Co2Pt3Si10 [I4/mmm] by DFT-PBE -> density of states within about 0.4 eV of the Fermi level 0.193 states/eV per atom
Bi3Ta3Te4Se2 [P3m1] by optB88-vdW -> density of states within about 0.4 eV of the Fermi level 0.355 states/eV per atom
Pt3Pd2Ni3Si4 [Pm], +1.5% uniaxial strain along [001], other dimensions held by DFT-PBE -> density of states within about 0.4 eV of the Fermi level 0.223 states/eV per atom, energy relative to the unstrained cell 2.524 meV/atom, uniaxial stress, positive in tension 3.850 GPa
CaCoCl5 [C2/c] by DFT-PBEsol (remark: doubtful) -> density of states within about 0.4 eV of the Fermi level 0.386 states/eV per atom, spin polarisation near the Fermi level -53.66 %
fct CoPt, FM ordering by DFT-r2SCAN -> density of states within about 0.4 eV of the Fermi level 0.824 states/eV per atom, spin polarisation near the Fermi level -67.65 %, largest spin moment on one atom 2.204 μB [expt.: CoPt (P4/mmm): ordered moment 1.7 μB (for Co, on a powder)]
Nb3WO8 [Cmmm], at 3 GPa by rSCAN -> density of states within about 0.4 eV of the Fermi level 0.409 states/eV per atom
Sb4TeSe [P-3m1], +0.75% uniaxial strain along [0001] by DFT-PBEsol (remark: doubtful) -> density of states within about 0.4 eV of the Fermi level 0.440 states/eV per atom
Sc4Co7Ge6 [Im-3m], +0.8% uniaxial strain along [111] by rev-vdW-DF2 -> density of states within about 0.4 eV of the Fermi level 0.581 states/eV per atom
Ti3SiS8 [R-3m] by DFT (LDA) -> density of states within about 0.4 eV of the Fermi level 0.279 states/eV per atom
TaHfW2N4 [Pmm2], Pmm2 chemical order, 44% hetero-pairs by WC -> density of states within about 0.4 eV of the Fermi level 0.284 states/eV per atom
WMo2ReS8 [Pmm2], uniaxially strained by +1.5% along [001], zero transverse strain by GFN1-xTB (tight binding) (remark: doubtful: it relaxed to a cell whose proportions differ from the given one's by over 8%) -> density of states within about 0.4 eV of the Fermi level 0.218 states/eV per atom, energy relative to the unstrained cell 1.550 meV/atom, uniaxial stress, positive in tension 1.972 GPa
Sb10Te3 [R-3m] by DFT (LDA) -> density of states within about 0.4 eV of the Fermi level 0.208 states/eV per atom
Hf2Ta2TiSe10 [P3m1], (0001) biaxial strain, ε = +1.5% by PBE+D3(BJ) -> density of states within about 0.4 eV of the Fermi level 0.362 states/eV per atom, energy relative to the unstrained cell 4.101 meV/atom, mean in-plane stress, positive in tension 2.001 GPa
hafnium dodecaboride [Fm-3m] by rSCAN -> density of states within about 0.4 eV of the Fermi level 0.092 states/eV per atom
TiMn2 Laves phase, (0001) biaxial strain, ε = -2.4% by DFT-PBEsol -> density of states within about 0.4 eV of the Fermi level 1.283 states/eV per atom, largest spin moment on one atom 0.002 μB
CsNb2N6 [Fd-3m], at a pressure of 7.5 GPa by DFT-PBE -> density of states within about 0.4 eV of the Fermi level 0.896 states/eV per atom